- rhombohedral TiFe2PbO6 (R3): LDA highest spin moment of any atom 3.422 μB
- hexagonal MnSe (manganese selenide) (P63/mmc): LDA (remark: not the ground state) highest spin moment of any atom 2.763 μB
- tetragonal MnCuAs (P4/nmm), (001) in-plane biaxial strain of +3%: LDA highest spin moment of any atom 3.320 μB; vs observed: MnCuAs (tetragonal Cu2Sb type, P4/nmm): ordered moment = 3.6 μB (film, for Mn, 300 K, neutron diffraction)
- cubic Co3Ru4LiO12 (Im-3): PBE+U highest spin moment of any atom 2.360 μB
- trigonal Mn7NaO7F (P3m1), uniaxial strain ε = +0.8% along [0001]: PBEsol (remark: not the ground state) highest spin moment of any atom 4.457 μB
- monoclinic MnPS3 (manganese phosphorus trisulfide) (C2/m): rev-vdW-DF2 highest spin moment of any atom 4.156 μB; vs observed: ordered moment = 4.43 μB (for Mn, by neutron diffraction)
- tetragonal Ni3O4 (I41/amd), same cell size and shape as Mn3O4: HSEsol highest spin moment of any atom 1.690 μB
- LiTiV2O6 (Cm), -1.6% biaxial strain in the (100) plane: PBEsol highest spin moment of any atom 1.389 μB, energy relative to the unstrained structure 0.573 meV per atom, mean in-plane stress (negative in compression) -1.221 GPa
- tetragonal MnRuBa3O7 (I4mm): r2SCAN highest spin moment of any atom 3.430 μB
- rhombohedral Mn3NiLi2O8 (R-3m): PBE (remark: not the ground state) highest spin moment of any atom 2.445 μB; vs observed: LiNi0.5Mn1.5O4 (cation-ordered cubic spinel, P4332): ordered moment = 2.8 μB (for Mn, 5 K, neutron powder diffraction)
- hcp nickel, AFM, alternating (11-20) planes: PBE highest spin moment of any atom 0.150 μB, energy with respect to the ferromagnetically initialized state 64.62 meV per Ni atom; vs observed: Ni (Fm-3m): ordered moment = 0.6 μB (for Ni, reduced to saturation at 0 K)
- Mn2Sb2Te5 (P-3m1): r2SCAN highest spin moment of any atom 4.386 μB
- monoclinic VLi4F8 (P2): PBE+U highest spin moment of any atom 0.990 μB
- monoclinic Ir2La3Gd2 (C2/c): PBE+U highest spin moment of any atom 7.020 μB
- La2FeAlO6 (C2/m): LDA highest spin moment of any atom 4.084 μB
- cubic Mn2Cu2OF6 (Fd-3m): PBE+U highest spin moment of any atom 4.520 μB